| crystal | symmetry | case | method | remark | result | experiment |
|---|---|---|---|---|---|---|
| cubic CaTiO3 | Pm-3m | - | PBEsol | - | cell volume per atom 11 A^3/atom | CaTiO3 (Pnma): volume = 11.18 Å³/atom (diffraction) |
| ThCu2Ge2 | P4/nmm | - | PBEsol | - | cell volume per atom 17 A^3/atom | - |
| Pb2ZrSnO6 | P4mm | - | optB88-vdW | doubtful: it includes the strain energy of another functional's geometry | formation energy -2.2 eV/atom | - |
| Fe | I4/mmm | (001)-plane biaxial strain: -1.5% | MEAM (force field) | - | cell volume per atom 12 A^3/atom | unstrained Fe (Im-3m): volume = 11.84 Å³/atom (diffraction) |
| ScB₃N₄ | Cm | - | SevenNet-l3i5 (machine-learned potential) | - | formation energy -1.0 eV/atom | - |
| Ag₂CuSn | Pm | - | PBE | - | shortest bond length from Ag to its first coordination sphere 2.831 Å; longest Ag bond length in the first coordination shell 3.180 Å | - |
| Fe₇Co₅Ni₂ | P2/m | -2% strain applied along the [001] axis | PBEsol | - | density of electronic states g(E) within roughly 0.4 eV on either side of the Fermi level 0.905 states/eV per atom; degree of spin polarisation around EF -63.70 %; largest local magnetic moment (spin contribution) 2.677 μ_B; ΔE vs. the undeformed cell 1.013 meV per atom; uniaxial stress (tension positive) -1.448 GPa | - |
| InGaAlP₃ | P3m1 | - | PBE | without LO-TO splitting | highest-frequency Γ mode without LO–TO splitting 421 cm^-1 | - |
| ZnO | P4/nmm | - | r2SCAN+rVV10 | doubtful | density of electronic states g(E) within roughly 0.2 eV on either side of the Fermi level 0.022 states/eV per atom | - |
| HfVO₄ | Pc | (001)-plane biaxial strain: -2% | PBEsol | - | cell volume per atom 10 A^3/atom | - |
| TiCrC₂ | R-3m | +1.5% biaxial strain in (11-20), no Poisson relaxation | AM05 | - | density of electronic states g(E) within roughly 0.2 eV on either side of the Fermi level 0.479 states/eV per atom; mean carrier speed at the Fermi energy 2.849 10⁵ m/s | - |
| Cu₂AlGaO₄ | P312 | - | PBE+D3 | doubtful: it includes the strain energy of another functional's geometry | ΔE vs. P-3m1 order -4.193 meV per atom | - |